First-principles data

TASK predicts that ordered Ga₀.₇₅Al₀.₂₅N (#121) ((001)-plane biaxial strain: +2.4%, cell clamped out of plane) has a calculated smallest direct gap of 3.152 eV. When Ga0.75Al0.25N (alloy, P63mc) is measured, the band gap is 3.95 eV (film, 106 nm, 300 K, spectroscopic ellipsometry).
DFT (r2SCAN) predicts that ordered MgSe₀.₇₅Te₀.₂₅ (#8) (-1% [010] uniaxial strain) has a calculated smallest direct gap of 2.609 eV.
DFT (PBEsol) gives GaAl₄As₄Sb (#44) a calculated smallest direct gap of 1.024 eV.
B3LYP predicts that BN (#42) ([001]–[100] shear strain: +4.5%) has a calculated smallest direct gap of 6.295 eV. In experiments on BN (hexagonal layered, P63/mmc), the smallest direct gap is 6.36 eV (film, 300 K, photocurrent excitation spectroscopy).
hybrid DFT (HSE06) predicts that zincblende Si₀.₅Ge₀.₅ (ε_biax = -1.2% in the (110) plane) has a calculated smallest direct gap of 2.709 eV, a strain-induced change in total energy of 3.931 meV per atom and a mean in-plane stress (negative in compression) of -2.520 GPa.
r²SCAN0 predicts that AgGa3As2Se2 (P-4m2) has a calculated smallest direct gap of 1.812 eV.
WC predicts that RbLiS (#187) has a calculated smallest direct gap of 2.410 eV.
evGW0@r²SCAN gives KIrS₂ (#156) a calculated smallest direct gap of 2.064 eV.
DFT-LDA gives SiSe₂ (#122) a calculated smallest direct gap of 2.377 eV.
GW (G₀W₀@r²SCAN) gives NaIn₂GaCl₄ (#10) a calculated smallest direct gap of 2.693 eV.
hybrid DFT (HSE06) gives BaCd3Se4 (P63/mmc) (on the lattice of BaCa3Se4) a calculated smallest direct gap of 1.217 eV.
optPBE-vdW predicts that Ba₂LuPO₆ (#225) (ε_biax = +1.6% in the (001) plane) has a calculated smallest direct gap of 3.866 eV.
HISS gives Li₃YSc₂S₃Te₃ (#157) (ε_biax = +1.6% in the (10-10) plane) a calculated smallest direct gap of 2.806 eV, a strain-induced change in total energy of 3.473 meV per atom and a mean in-plane stress (negative in compression) of 1.387 GPa.
r²SCAN+rVV10 gives β-Si₃N₄ (ε_biax = +1.5% in the (0001) plane) a calculated smallest direct gap of 5.181 eV. In experiments on unstrained Si3N4 (c (cubic), Fd-3m), the band gap is 4.8 eV.
revTPSS predicts that GeBi2SeTe3 (R3m) (+2.4% biaxial strain in the (11-20) plane) (remark: doubtful: the gap is so narrow that the bands may be crossed or inverted) has a calculated smallest direct gap of 0.208 eV.
SCAN gives Ga2AlNP2 (Imm2) a calculated smallest direct gap of 0.684 eV.
revM06 gives AgZnPO₄ (#82) (ε_biax = +0.8% in the (001) plane) a calculated smallest direct gap of 6.359 eV, a strain-induced change in total energy of 0.256 meV per atom and a mean in-plane stress (negative in compression) of 0.426 GPa.
GW (G₀W₀@PBEsol) predicts that KCuTe (P-6m2) has a calculated smallest direct gap of 1.451 eV.
SCAN predicts that HgF (#139) has a calculated smallest direct gap of 2.919 eV.
DFT (PBEsol) gives B₅As₂P₃ (#160) a calculated smallest direct gap of 2.552 eV.
DD-RSH-CAM predicts that ordered Sn₀.₅Si₀.₅O₂ (#82) (under 2.5 GPa pressure) has a calculated smallest direct gap of 8.113 eV.
SCAN+rVV10 predicts that GaAlAs2 (P2/m) (on the lattice of GaAlP2) (remark: doubtful: the gap is so narrow that the bands may be crossed or inverted) has a calculated smallest direct gap of 0.219 eV.
DD-r²SCANH predicts that K₃RbGe₂As₄ (#8) (+1% [100] uniaxial strain) has a calculated smallest direct gap of 2.167 eV.
LAK predicts that NaScS₂ (#160) (in the NaAlS₂ lattice) has a calculated smallest direct gap of 2.849 eV.
AM05 predicts that LiCd₂GaTe₄ (#121) (under 1.5 GPa pressure) has a calculated smallest direct gap of 1.425 eV.
DFT (PBEsol) predicts that Tl3TeCl (C2/m) has a calculated smallest direct gap of 0.615 eV.
hybrid DFT (HSE06) gives MgZnSSe (#160) (ε_biax = -1.5% in the (10-10) plane) a calculated smallest direct gap of 2.727 eV.
DD-RSH-CAM predicts that Ba₂HfZrO₆ (#123) ((001)-plane biaxial strain: -2.4%, cell clamped out of plane) has a calculated smallest direct gap of 6.048 eV.
WC gives ordered Al₀.₈Ga₀.₂N (#71) ((001)-plane biaxial strain: -3.6%, cell clamped out of plane) a calculated smallest direct gap of 3.263 eV.
r²SCANh gives MgAgP (P4/nmm) a calculated smallest direct gap of 0.437 eV.
PBEsol+D3 gives SnZnHg₄Se₄Te₂ (#8) (under 4 GPa pressure) (remark: doubtful: the gap is so narrow that the bands may be crossed or inverted) a calculated smallest direct gap of 0.635 eV.
HSE06+D3 gives LaFBrI (#160) a calculated smallest direct gap of 4.123 eV.